Calculated properties

Calculations on NaSc2BiO6 [R3] (at 8 GPa) with HSE06+BSE yield a binding energy of the lowest zero-momentum exciton of 0.900 eV, a spectral position of the lowest-energy bright exciton of 3.023 eV and a refractive index at λ = 589 nm from the Bethe–Salpeter equation of 2.200.
Calculations on hexagonal cadmium oxide (CdO) [P6₃/mmc] with GGA-PBEsol yield an average volume per atom of 15.2 Å³ per atom. In the lab, CdO (Fm-3m) shows a volume of 12.95 Å³/atom (diffraction).
Calculations on trigonal Hf2 Nb1 Se2 Te4 [P3m1] with r2SCAN meta-GGA yield an average DOS within approximately ±0.2 eV of the Fermi level of 0.370 states/eV per atom.
Calculations on rhombohedral Ag1 Ga2 La1 [R3̄m] with GGA-PBEsol yield an average DOS within approximately ±0.2 eV of the Fermi level of 0.475 states/eV per atom, an average band velocity magnitude at E_F of 5.336 10⁵ m/s, a G_Hill of 35.34 GPa, a modulus of elasticity (Hill average) of 91.55 GPa, a stiffness matrix element C11 of 143.6 GPa and a stiffness matrix element C12 of 56.24 GPa.
With HSE06 hybrid DFT, we obtain for α-boron [R3̄m] a theoretical E_gap of 2.10 eV. Experiment gives B (phase not stated) a band gap of 1.55 eV (298 K).
With PET-OMat-S (machine-learned potential), we obtain for orthorhombic Be1 Sb2 Sr2 [Cmc2₁] a bulk elastic modulus of 32 GPa.
With HSE06 hybrid DFT, we obtain for monoclinic Bi1 Ga3 Se1 Te5 [Cm] (lattice fixed to that of BiSb₃SeTe₅) a theoretical minimum vertical band gap of 0.466 eV.
Calculations on rhombohedral Hg2 S3 Se1 Zn2 [R3m] with PET-OMAD-S (machine-learned potential) (remark: without LO-TO splitting) yield a maximum zone-center phonon frequency (no LO-TO splitting) of 319 cm-1.